Computed values

rSCAN predicts that VSnO<sub>4</sub> (No. 30) has a highest spin magnetic moment among all atomic sites of 1.030 Bohr magnetons. DFT-PBEsol gives CdAg (No. 221) (fixed MgAg cell) a D(E) averaged from about 0.2 eV below to about 0.2 eV above E<sub>F</sub> of 0.245 states/eV per atom. DFT-PBE predicts that fluorite-type titanium hydride (-1.5% biaxial strain parallel to (110)) has a mass density of 3.841 g cm⁻³, an average nearest-neighbour interatomic distance of 1.901 Å, a shortest bond length from Ti to its first coordination sphere of 1.901 Å, a d<sub>max</sub> from Ti to its first coordination shell of 1.928 Å and a strain along the (110) plane normal of 2.777 %. Experiment gives unstrained TiH2 (fcc, Fm-3m) a density of 3.752 g/cm³. PBE+D2 gives a sheet of RuCrCl6 a magnetic moment of 0.50 Bohr magnetons per atom. DFT-PBEsol gives WNbMo<sub>2</sub> (No. 10) a volume of 15.9 Å^3/atom. rSCAN predicts that RuCoAl2 (I41/amd) has a D(E) averaged from about 0.4 eV below to about 0.4 eV above E<sub>F</sub> of 0.474 states/eV per atom. DFT-PBEsol predicts that hafnium oxide (No. 29) (remark: doubtful: it includes the strain energy of another functional's geometry) has a heat of formation of -3.71 eV atom⁻¹. As measured, HfO2 (phase not stated) has a formation enthalpy of -271.5 kcal/mol (298 K). SCAN predicts that pyrophanite (MnTiO3) (R-3) (+2% uniaxial strain along [0001], other dimensions held) has a magnetic moment of 0.00 Bohr magnetons per atom. DFT-r2SCAN predicts that ordered Ga<sub>0.75</sub>Al<sub>0.25</sub>P (No. 115) has a Debye temperature (elastic) of 472.6 K. SevenNet-l3i5 (machine-learned potential) gives Fe<sub>2</sub>Co<sub>2</sub>N (No. 123) (pressurized to 2.5 GPa) a volume of 9.9 Å^3/atom. SevenNet-l3i5 (machine-learned potential) gives ordered CdTe<sub>0.75</sub>Se<sub>0.25</sub> (No. 215) (-1% biaxial strain parallel to (111)) an energy difference ΔE with respect to the unstrained lattice of 1.409 meV per atom and an average in-plane stress (σ<sub>xx</sub> + σ<sub>yy</sub>)/2 (tensile > 0) of -0.654 GPa. DFT-r2SCAN predicts that InGaAlSb3 (P3m1) (+2.25% uniaxial strain along [1-100], other dimensions held) has an energy difference ΔE with respect to the unstrained lattice of 4.408 meV per atom and a uniaxial stress (+ tensile, − compressive) of 1.977 GPa. DFT-PBE gives rutile FeF2 (P42/mnm) (+1% uniaxial strain along [001]) a volume of 12.5 Å^3/atom. As measured, unstrained FeF2 (P42/mnm) has a volume of 12.17 Å³/atom (diffraction). DFT-r2SCAN gives AgAuAl (R3m) a D(E) averaged from about 0.2 eV below to about 0.2 eV above E<sub>F</sub> of 0.274 states/eV per atom and a mean Fermi velocity ⟨v<sub>F</sub>⟩ of 10.38 10⁵ m/s. MACE-MPA-0 (machine-learned potential) gives TiNbSe<sub>4</sub> (No. 65) (remark: without LO-TO splitting) a top zone-centre optical mode of 245 1/cm. PW91 predicts that HfCo<sub>2</sub> (No. 227) (pressurized to 12 GPa) has a theoretical E<sub>gap</sub> of 0.00 eV.